Calculated properties

- SrFe$_2$Se$_6$ (P-31m, no. 162): optB86b-vdW+SOC magnetic moment per atom 0.19 Bohr magnetons per atom
- TiAg2Al (P4/mmm): v2-sregTM magnetic moment per atom 0.25 Bohr magnetons per atom
- SnZrVS$_6$ (P3m1, no. 156): PBEsol magnetic moment per atom 0.11 Bohr magnetons per atom
- Mn$_3$FeIr$_{12}$ (Im-3m, no. 229): r2SCAN magnetic moment per atom 0.64 Bohr magnetons per atom
- Mn$_3$TeO$_6$ (R-3, no. 148): LDA+SOC magnetic moment per atom 1.50 Bohr magnetons per atom
- Y$_2$MnS$_4$ (Fd-3m, no. 227), +3% uniaxial strain along [001]: HSEsol magnetic moment per atom 0.71 Bohr magnetons per atom
- RbCrS$_2$O$_8$ (P-3, no. 147), +1.2% shear strain between [0001] and [1-100]: HSE06 magnetic moment per atom 0.25 Bohr magnetons per atom [expt.: unstrained RbCrS2O8 (P-3): saturation moment per atom = 0.25 μB (powder, 1.8 K, magnetisation against field)]
- BaSrCrSnO6 (F-43m), +3% biaxial strain in the (001) plane: r2SCAN magnetic moment per atom 0.20 Bohr magnetons per atom
- Ba3Cr2O8 (R-3m), +2.25% biaxial strain in the (10-10) plane, other dimensions held: MS-PBEl magnetic moment per atom 0.15 Bohr magnetons per atom
- UPtSb (P6$_3$/mmc, no. 194): HSE06 magnetic moment per atom 0.92 Bohr magnetons per atom
- MnNi$_3$Cu$_3$ (I4mm, no. 107): PBEsol magnetic moment per atom 0.62 Bohr magnetons per atom
- CrNi$_3$ (P6$_3$/mmc, no. 194): v2-sregTM (remark: not the ground state) magnetic moment per atom 0.51 Bohr magnetons per atom
- Fe2NiPdTe8 (C2/m): PBEsol magnetic moment per atom 0.10 Bohr magnetons per atom
- Hf$_2$MoSe$_6$ (C2/m, no. 12): r²SCAN+rVV10 magnetic moment per atom 0.23 Bohr magnetons per atom
- Mn$_3$FePt$_2$Ni$_6$ (Pmm2, no. 25): HSE06 magnetic moment per atom 1.65 Bohr magnetons per atom
- Cu$_2$MnGeS$_4$ (I-42m, no. 121), -1% biaxial strain in the (001) plane: r2SCAN magnetic moment per atom 0.62 Bohr magnetons per atom
- Cu3Au-type PtNi$_3$, +2.4% shear strain between [110] and [001]: WC magnetic moment per atom 0.56 Bohr magnetons per atom [expt.: unstrained PtNi3 (Cu3Au type (L1_2), ordered, Pm-3m): saturation moment per atom = 0.38 μB (annealed, ordered; extrapolated to 0 K)]
- MoCrSb$_4$ (Cm, no. 8), +2.4% biaxial strain in the (001) plane, other dimensions held: PBEsol magnetic moment per atom 0.00 Bohr magnetons per atom
- GdCuSTe (R-3m, no. 166): EV93 magnetic moment per atom 1.75 Bohr magnetons per atom
- TiReS$_4$ (P-3m1, no. 164): rev-vdW-DF2 magnetic moment per atom 0.05 Bohr magnetons per atom
- Rb$_2$AgRuF$_6$ (Fm-3m, no. 225): MS1 magnetic moment per atom 0.10 Bohr magnetons per atom
- CrZr$_2$NbN$_4$ (C2/m, no. 12): PBEsol magnetic moment per atom 0.25 Bohr magnetons per atom
- Rh$_3$Co$_4$Ti (Pmm2, no. 25): PBEsol magnetic moment per atom 0.55 Bohr magnetons per atom
- Mn$_3$Si (Pm-3m, no. 221): r2SCAN magnetic moment per atom 2.17 Bohr magnetons per atom